At the r2SCAN level, trigonal Zn4MgO5 [P3m1] shows an electronic permittivity by r2SCAN of 3.96.
At the r2SCAN level, trigonal CaAs2O6 [P-31m] shows an electronic permittivity by r2SCAN of 3.35.
According to r2SCAN, orthorhombic rubidium lead iodide [Pnma] has an electronic permittivity by r2SCAN of 4.60. In experiments on RbPbI3 (Pnma), the electronic permittivity is 4.82 (film, refractive index from interference).
According to r2SCAN, tetragonal potassium tetracyanothallate(III) [I41/a] has an electronic permittivity by r2SCAN of 2.32.
At the r2SCAN level, tetragonal V3NbO10 [P-4m2] shows an electronic permittivity by r2SCAN of 5.29.
According to r2SCAN, tetragonal CdRb2SiSe4 [I-42m] has an electronic permittivity by r2SCAN of 4.56.
At the r2SCAN level, Ca2CdP2 [Cmc21] shows an electronic permittivity by r2SCAN of 8.31.
According to r2SCAN, orthorhombic ZrCa2O4 [Pbca] has an electronic permittivity by r2SCAN of 3.82.